First-principles data

Within HSE06, a F_i[0] center in ordered Na0.5Li0.5AlSe2 in C222_1 (cell size N_atoms = 32) is found to have a calculated widest gap near the Fermi level of 2.917 eV, a calculated gap between filled and empty levels of 0.498 eV, a net spin moment of the cell of 1 μB and a largest spin moment on one atom of 0.372 μB.
Within GGA-PBE, GeSi2N4 in Pm is found to have a calculated widest gap near the Fermi level of 3.778 eV and a calculated gap between filled and empty levels of 3.778 eV.
A neutral Al-on-La antisite in rhombohedral LaAlO3 in R-3c (40-atom cell) was studied in HSE06@PBE, where its calculated widest gap near the Fermi level equals 6.481 eV and its calculated gap between filled and empty levels equals 6.481 eV. Experiment gives undoped LaAlO3 (perovskite, R-3c) a band gap of 5.6 eV.
Within HSE06@PBE, an Au_Zn center in rutile ZnF2 in P4_2/mnm (on 1 of 8 sublattice sites) is found to have a calculated widest gap near the Fermi level of 2.450 eV, a calculated gap between filled and empty levels of 2.450 eV, a net spin moment of the cell of 1 μB and a largest spin moment on one atom of 0.635 μB. As measured, undoped ZnF2 (P42/mnm) has a band gap of 7.0 eV.
A Ta_Nb center in NbVO5 in Cm (on 1 of 4 sublattice sites) was studied in r2SCAN+rVV10, where its calculated widest gap near the Fermi level equals 2.042 eV and its calculated gap between filled and empty levels equals 2.042 eV.
Within HSE06, a P_S center (site 2 of 3) in CdZn5S3Se3 in P3m1 (on 1 of 9 sublattice sites) (remark: doubtful: a missing or small moment may come from starting with too little spin, or none) is found to have a calculated widest gap near the Fermi level of 1.955 eV, a net spin moment of the cell of 0.000 μB and a largest spin moment on one atom of 0.000 μB.
Ti substituting for Sc (site 2 of 2) in YSc4N5 in C2/m (1 in 12) was studied in mBJ, where its calculated widest gap near the Fermi level equals 0.898 eV and its calculated gap between filled and empty levels equals 0.000 eV.
ordered W0.5Mo0.5Se1.5Te0.5 in P3m1 was studied in HSE06@PBE, where its calculated widest gap near the Fermi level equals 1.032 eV and its calculated gap between filled and empty levels equals 1.032 eV.
A V_Ga[0] center (site 1 of 3) in ordered Ga0.5Al0.5N in Cm (cell size N_atoms = 24) was studied in PBE+D3, where its calculated widest gap near the Fermi level equals 1.575 eV and its calculated gap between filled and empty levels equals 0.071 eV.
A V_Hf[0] center in Hf2TiS6 in C2/m (cell size N_atoms = 27) was studied in HSE06 (remark: doubtful: the moment doesn't fit the electron count, so bands are partly filled on this k-mesh), where its calculated widest gap near the Fermi level equals 0.318 eV, its calculated gap between filled and empty levels equals 0.000 eV, its net spin moment of the cell equals 3.232 μB and its largest spin moment on one atom equals 0.433 μB.
A V_N[0] center (next to 1 Si) in Zr3Si3N8 in R3 (cell size N_atoms = 28) was studied in HSE06@PBE, where its calculated widest gap near the Fermi level equals 1.831 eV, its calculated gap between filled and empty levels equals 1.006 eV, its net spin moment of the cell equals 1 μB and its largest spin moment on one atom equals 0.194 μB.
A neutral N vacancy (next to 4 Al and 2 Sc) in ScAl3N4 in Pm-3m (32-atom cell) was studied in HSEsol, where its calculated widest gap near the Fermi level equals 2.339 eV and its calculated gap between filled and empty levels equals 0.000 eV.
A Nb_W center in 2H-WS2 (on 1 of 8 sublattice sites) was studied in GGA-PBE, where its calculated widest gap near the Fermi level equals 0.658 eV and its calculated gap between filled and empty levels equals 0.000 eV. As measured, undoped WS2 (P63/mmc) has a band gap of 1.4 eV (indirect, bulk).
Within HSE06@PBE, 1T-HfSe2 is found to have a calculated widest gap near the Fermi level of 1.039 eV and a calculated gap between filled and empty levels of 1.039 eV. When it is measured, the band gap is 1.1 eV.
P substituting for O (3-fold site) in monoclinic HfO2 in P21/c (1 in 16) was studied in HSE06@PBE, where its calculated widest gap near the Fermi level equals 1.931 eV, its calculated gap between filled and empty levels equals 1.786 eV, its net spin moment of the cell equals 1 μB and its largest spin moment on one atom equals 0.262 μB. In experiments on undoped HfO2 (monoclinic, P21/c), the band gap is 5.8 eV.
Within HSE06@PBE, ordered Si0.5Ge1.5N2O in P1 is found to have a calculated widest gap near the Fermi level of 4.805 eV and a calculated gap between filled and empty levels of 4.805 eV.